Simulation summary

formula  symmetry  system  observed  method  result
monoclinic GeSiN2O  Cm  sulfur substituting for nitrogen (next to 2 Ge and 1 Si), site fraction 1/12  -  DFT (PBE)  lattice constant a 5.649 Å; lattice constant b 9.376 Å; lattice constant c 5.079 Å; mean distance from the doped site to its 3 nearest neighbours 2.278 Å; change in volume per atom 2.526 %
Cu  -  thin (0001)-oriented layer, thickness t ≈ 14 Å  -  DFT (PBEsol)  lattice constant a 2.524 Å; mean distance to the nearest neighbour 2.510 Å; height between the outermost atoms 12.29 Å
GeSb2Se4  -  sheet  -  rev-vdW-DF2  lattice constant a 3.988 Å; height between the outermost atoms 10.52 Å
monoclinic SnMgO2  P21/m  -  -  DFT (PBEsol)  lattice constant a 4.979 Å; lattice constant b 3.516 Å; lattice constant c 7.459 Å; density 4.571 g/cm³; mean distance to the nearest neighbour 2.035 Å; β of the conventional cell 103.1 °
orthorhombic ordered Sn0.25Ge0.25Si0.5O2  Immm  -  -  r2SCAN meta-GGA  lattice constant a 5.736 Å; lattice constant b 6.135 Å; lattice constant c 6.298 Å
tetragonal BiOI  P4/nmm  Pb substituting for Bi, 1 in 8  -  rev-vdW-DF2  lattice constant a 4.009 Å; lattice constant c 9.434 Å; mean distance from the doped site to its 4 nearest neighbours 2.528 Å; change in volume per atom 2.203 %
trigonal ordered W0.25Mo0.75SeTe  P3m1  -  -  rev-vdW-DF2  lattice constant a 3.418 Å; lattice constant c 27.10 Å
hexagonal WSi2  P6222  -  a = 4.614, c = 6.414 Å (CrSi2 type, hexagonal, 300 K)  DFT (PBEsol)  lattice constant a 4.582 Å; lattice constant c 6.611 Å
orthorhombic ordered W0.75Mo0.25SSe  Pmm2  -  -  rev-vdW-DF2  lattice constant a 3.234 Å; lattice constant b 12.72 Å; lattice constant c 5.603 Å
zinc-blende CdTe  F-43m  Cu substituting for Cd, 1 in 16  -  DFT (PBEsol)  lattice constant a 6.439 Å; mean distance from the doped site to its 4 nearest neighbours 2.559 Å; change in volume per atom -2.282 %
TlCl  Cmcm  Pb substituting for Tl, under -0.5% of biaxial strain in the (100) plane, 8.33% Pb  -  DFT (PBEsol)  lattice constant a 4.211 Å; lattice constant b 11.82 Å; lattice constant c 4.640 Å; mean distance from the doped site to its 9 nearest neighbours 3.188 Å; change in volume per atom -0.073 %
CdI2-type SnSe2  -  chlorine substituting for selenium, site fraction 1/18  -  r2SCAN+D3(BJ)  lattice constant a 3.829 Å; lattice constant c 6.236 Å; mean distance from the doped site to its 3 nearest neighbours 2.819 Å; change in volume per atom 0.575 %
orthorhombic ordered MoGe0.5Si1.5  Amm2  -  -  DFT (PBEsol)  lattice constant a 4.547 Å; lattice constant b 4.550 Å; lattice constant c 7.907 Å; density 7.081 g/cm³; mean distance to the nearest neighbour 2.597 Å; shortest distance between two atoms 2.577 Å
ZrTaW2Si8  C222  -  -  DFT (PBEsol)  lattice constant a 8.410 Å; lattice constant b 8.613 Å; lattice constant c 4.737 Å; density 8.368 g/cm³; mean distance to the nearest neighbour 2.527 Å; mean distance from W to its 14 nearest neighbours 2.851 Å
CdZnSSe  P3m1  -  -  DFT (PBE)  lattice constant a 4.100 Å; lattice constant c 13.56 Å
monoclinic ordered WSe0.25Te1.75  Cm  antimony substituting for tellurium (site 4 of 7), doped with 7.14% antimony  -  rVV10  lattice constant a 28.99 Å; lattice constant b 3.567 Å; lattice constant c 6.149 Å; mean distance from the doped site to its 3 nearest neighbours 2.803 Å; change in volume per atom -0.322 %
triclinic Ga2Se2S  P1  -  -  DFT (PBE)  lattice constant a 6.631 Å; lattice constant b 6.724 Å; lattice constant c 6.749 Å
orthorhombic ordered Mg0.6Zn0.4O  Immm  -  -  DFT (PBEsol)  lattice constant a 2.999 Å; lattice constant b 4.235 Å; lattice constant c 14.98 Å; density 4.952 g/cm³; mean distance to the nearest neighbour 2.111 Å; shortest distance between two atoms 2.104 Å
FeB-type TiB  -  -  a = 6.12, b = 3.06, c = 4.56 Å (diffraction, on the paper's own axes), density 4.56 g/cm³ (orthorhombic, theoretical density)  DFT (PBEsol)  lattice constant a 6.058 Å; lattice constant b 3.034 Å; lattice constant c 4.527 Å; density 4.684 g/cm³; mean distance to the nearest neighbour 2.070 Å; shortest distance between two atoms 1.805 Å
orthorhombic TaIrSi2  Pmn21  -  -  DFT (PBE)  lattice constant a 4.126 Å; lattice constant b 5.602 Å; lattice constant c 5.029 Å; density 12.27 g/cm³; mean distance to the nearest neighbour 2.543 Å; shortest distance between two atoms 2.520 Å
cubic AuAgIn  F-43m  magnesium substituting for indium, site fraction 1/8  -  DFT (PBEsol)  lattice constant a 6.364 Å; mean distance from the doped site to its 4 nearest neighbours 2.751 Å; change in volume per atom -0.240 %
rhombohedral graphite (C)  R-3m  boron on a lattice site, site fraction 1/32  -  rev-vdW-DF2  lattice constant a 2.478 Å; lattice constant c 9.881 Å; mean distance from the doped site to its 3 nearest neighbours 1.492 Å; change in volume per atom 0.034 %
rhombohedral ZrSn3S8  R-3m  -  -  DFT (PBEsol)  lattice constant a 7.327 Å; lattice constant c 17.91 Å
tetragonal ordered Hf0.5Zr0.5GeO4  I-4m2  antimony substituting for germanium (site 1 of 2), site fraction 1/6  -  DFT (PBEsol)  lattice constant a 6.721 Å; lattice constant c 6.386 Å; mean distance from the doped site to its 4 nearest neighbours 1.933 Å; change in volume per atom 2.285 %